MgCd2SSe2 in P3m1, #156 by r²SCAN → average volume per atom 21.3 Å3/atom
zirconium nickel phosphide (ZrNi2P2) in P-3m1, #164 by GGA-PBEsol → average volume per atom 14.0 Å3/atom
RuB2 in Pmmn, +0.5% biaxial strain in the (100) plane by MACE-MPA-0 (machine-learned potential) → average volume per atom 8.9 Å3/atom [measured: unstrained RuB2 (Pmmn): volume 8.97 Å³/atom (diffraction)]
intermetallic LaPd4Zn in Cmmm, #65, biaxial ε∥ = -4.5%, (100) plane by TM → average volume per atom 17.1 Å3/atom
In5P2Sb3 in I-4m2 by GGA-PBEsol → average volume per atom 30.7 Å3/atom
intermetallic RuSn2 in I4/mcm, #140, biaxial ε∥ = -1%, (110) plane by GGA-PBEsol → average volume per atom 19.0 Å3/atom [measured: unstrained RuSn2 (I4/mcm): volume 19.37 Å³/atom (diffraction)]
calcium titanium oxide (Ca2TiO4) in I4/mmm, #139 by PBEsol+U → average volume per atom 12.4 Å3/atom
CaB2Se4 in Cccm by r²SCAN → average volume per atom 21.1 Å3/atom
intermetallic Hf2ZrRh in P4/mmm, #123, [110] axis strained uniaxially by -1.6% by SG4 → average volume per atom 19.1 Å3/atom
intermetallic ScAgGa in P-6m2, #187 by LDA → average volume per atom 17.3 Å3/atom
copper tin antimonide (CuSn2Sb) in R3m, #160 by GGA-PBEsol → average volume per atom 23.7 Å3/atom
lead zinc iodide (Pb2ZnI6) in P-31m, #162 by PET-OMAD-S+D3(BJ) (machine-learned potential) → average volume per atom 35.6 Å3/atom